When KNaAl2Si2 (space group P4mm) is calculated with PET-OMat-S (machine-learned potential) (remark: without LO-TO splitting), the highest-frequency Γ mode without LO–TO splitting is 362 cm^-1.

Experiment gives LuO4V (I41/a) a highest zone-centre phonon of 830 cm⁻¹ (Raman). When scheelite LuO4V is calculated with PBEsol (remark: without LO-TO splitting), the highest-frequency Γ mode without LO–TO splitting is 827 cm^-1.

When C2TiV (space group R-3m) is calculated with PBEsol, the calculated energy gap is 0.00 eV.

We ran PBEsol on Ga2AlN2As (space group P3m1) (at 6 GPa) and found that its frequency of the lowest Γ-point optical mode (negative values denote imaginary frequencies) is 31.71 cm^-1.

We ran HSE06 on Li2Zn2AsP (space group Cm) (-1.2% uniaxial strain along [100]) and found that its calculated energy gap is 1.66 eV.

In the lab, CaO (Fm-3m) shows a smallest direct gap of 6.88 eV (NaCl type, single crystal, 2 K, direct gap at X point). We ran HSE06 on rock salt CaO and found that its calculated lowest direct band-gap energy E_dir is 5.733 eV.

When CaIn3 (space group Pm-3m) is calculated with LDA, the formation energy per atom is -0.43 eV atom⁻¹.

When BaHf2O6Sr (space group Imm2) is calculated with PBEsol (remark: without LO-TO splitting), the highest-frequency Γ mode without LO–TO splitting is 804 cm^-1.

We ran r2SCAN on AlGa3N4 (space group Cm) and found that its vL (polycrystal) is 8.087 km s⁻¹, its polycrystalline transverse sound velocity is 4.613 km s⁻¹ and its ΘD (elastic) is 682.8 K.

We ran PET-MAD-S 1.6 (machine-learned potential) on CaCuSi3 (space group I4mm) and found that its frequency of the lowest Γ-point optical mode (negative values denote imaginary frequencies) is 128.6 cm^-1.

We ran LDA on ZrTaSn2S4Se4 (space group C2/m) (remark: doubtful: it includes the strain energy of another functional's geometry) and found that its formation energy per atom is -0.82 eV atom⁻¹.

We ran PBEsol on Cd3PbS2Se2 (space group C2) (applied [001]–[010] shear of +1.5%) and found that its frequency of the lowest Γ-point optical mode (negative values denote imaginary frequencies) is 32.90 cm^-1, its mean high-frequency relative permittivity is 7.224 and its isotropically averaged refractive index n(λ → ∞) is 2.688.